First-principles data

KNaTe [Pnma] | HSE06 | computed VBM–CBM gap: 2.82 eV
CeCo6Ni6B6 [R-3m] | PBEsol, Reuss's bound at 300 K | PBEsol Reuss bulk modulus K$_{R}$ at room temperature: 228.1 GPa
Sc$_{3}$SnN [Pm$\bar{3}$m] | anisotropic Eliashberg theory in PBEsol | superconducting transition temperature from anisotropic Eliashberg theory: 0.5 K
Ca2AlAsO6 [P21/c] | r²SCAN | optical dielectric constant: 3.70 | lowest optical phonon frequency ω$_{opt}$(Γ): 135 cm^-1 | highest Γ-point phonon frequency including LO–TO splitting: 814 cm^-1 | average frequency of the IR-active modes: 272 cm^-1
NaMg$_{2}$Pd$_{2}$Pt [P4/mmm] | PBEsol | ρ(300 K) with SOC for 8 nm × 8 nm wire: 17.1 micro-ohm cm
VWP$_{2}$ [Imm2] | PBEsol | ΔE$_{f}$: -0.74 eV atom⁻¹
Zr$_{5}$Pb$_{3}$S [P6$_{3}$/mcm] | r²SCAN | net spin moment: 0.00 μ_B/atom
tungsten bronze K$_{2}$LaNb$_{5}$O$_{15}$ | r²SCAN | density: 4.90 g cm⁻³ | decomposition energy ΔE$_{d}$ (compound minus competing phases): -13 meV atom⁻¹ | cohesive energy: 6.50 eV atom⁻¹
TaVRe$_{2}$ [Fm$\bar{3}$m] | r²SCAN | ρ$_{ph}$(300 K) along the best-conducting direction (r2SCAN): 11.83 micro-ohm cm | r2SCAN electrical resistivity anisotropy ratio (max/min): 1 | phonon contribution to the resistivity at 77 K (Ziman formula, r2SCAN meta-GGA): 1.45 micro-ohm cm | phonon-limited temperature coefficient of resistivity α (r2SCAN, 300 K): 0.377 % per K | r2SCAN Drude scattering time τ at room temperature: 29.0 fs | intraband plasma energy at the r2SCAN level: 3.78 eV
Hg$_{3}$AsSe$_{4}$I [P6$_{3}$mc] | r2SCAN+rVV10 | density: 7.16 g cm⁻³ | decomposition energy ΔE$_{d}$ (compound minus competing phases): -8 meV atom⁻¹ | cohesive energy: 2.20 eV atom⁻¹
CsScO$_{2}$ [Pna2$_{1}$] | r2SCAN+rVV10 | computed VBM–CBM gap: 4.46 eV
CaCu5-type YCo$_{5}$ | r²SCAN | square root of the Fermi-surface average of v_F²: 2.44 10⁵ m/s | majority-spin plasma frequency squared minus minority-spin plasma frequency squared: 9.8 eV²
AuAsTe$_{2}$ [P3m1] | HSE06 | ΔE$_{f}$: 0.06 eV atom⁻¹
NbCd$_{3}$ [Pm$\bar{3}$m] | r²SCAN | net spin moment: 0.00 μ_B/atom
SrSc3P3 [Pmma] | r²SCAN | ΔE$_{f}$: -1.40 eV atom⁻¹
thortveitite-type indium digermanate [C2/m] | r²SCAN | density: 5.66 g cm⁻³ | decomposition energy ΔE$_{d}$ (compound minus competing phases): -4 meV atom⁻¹ | cohesive energy: 4.79 eV atom⁻¹
Sc2Sn7 [Immm] | r²SCAN | ΔE$_{f}$: -0.26 eV atom⁻¹
NaLiHgS2 [P3m1] | r²SCAN | computed VBM–CBM gap: 1.13 eV
LuPt [Pm$\bar{3}$m], wavelength: 633, thickness: 10 | PBEsol | CIE b*: 20 | chroma in the L*a*b* color space: 20 | flat-surface solar absorptance: 35 % | visible light transmission (VLT) at 10 nm film thickness: 49 % | width of the hyperbolic energy window: 0.00 eV | ΔR between polarizations at 633 nm: 0 points
Li$_{4}$TaB$_{4}$ [P$\bar{3}$m1] | r²SCAN | electrical resistivity of a square nanowire 8 nm wide at room temperature (r2SCAN): 18.9 micro-ohm cm
KCuS [P4/nmm] | r2SCAN+rVV10 | ΔE$_{f}$: -0.76 eV atom⁻¹
Al2SiCN2 [Imm2] | HSE06 | computed minimum vertical gap between the valence and conduction bands: 3.46 eV
ordered Ta$_{0.5}$Nb$_{0.5}$O$_{2}$ [Cmmm] | r2SCAN+rVV10 | density: 7.99 g cm⁻³ | decomposition energy ΔE$_{d}$ (compound minus competing phases): 85 meV atom⁻¹ | cohesive energy: 7.25 eV atom⁻¹ | Fermi-level density of states: 0.44 per eV per atom
SrMgNiH4 [P213] | r2SCAN+rVV10 | ΔE$_{f}$: -0.51 eV atom⁻¹
Sn$_{2}$SiS$_{4}$ [C2/c] | HSE06 | computed VBM–CBM gap: 1.96 eV; vs observed: Sn2SiS4 (monoclinic, P21/c): band gap = 2.0 eV
gamma''-NbNi$_{3}$, compare: structure | LDA | volume in the local-density approximation: 11.58 A^3/atom | LDA-calculated formation enthalpy ΔH$_{f}$ at 0 K: -0.342 eV atom⁻¹; vs observed: volume = 12.14 Å³/atom (diffraction); NbNi3 (δ): formation enthalpy = -130 kJ/mol
Rb$_{2}$Pt$_{3}$Te$_{4}$ [Fmmm] | r2SCAN+rVV10 | m*$_{DOS}$,e: 0.85 m_e | electron effective mass in the lightest direction: 0.33 m_e | heaviest principal electron mass: 1.05 m_e | CB to CB+1 separation ΔE at the CBM k-point: 1.02 eV | hole DOS mass: 0.74 m_e | hole effective mass in the lightest direction: 0.34 m_e
CaThN$_{2}$ [R$\bar{3}$m] | HSE06 | computed VBM–CBM gap: 2.24 eV
Ba3CrN3 [P63/m] | r²SCAN | ΔE$_{f}$: -0.94 eV atom⁻¹
ZnP$_{5}$S$_{3}$ [P$\bar{1}$] | HSE06 | computed minimum vertical gap between the valence and conduction bands: 1.49 eV
sodium metaplumbate [C2/m] | r²SCAN | net spin moment: 0.00 μ_B/atom
KBeBO$_{3}$ [P2$_{1}$] | r2SCAN+rVV10 | lowest optical phonon frequency ω$_{opt}$(Γ): 125 cm^-1 | highest Γ-point phonon frequency including LO–TO splitting: 1426 cm^-1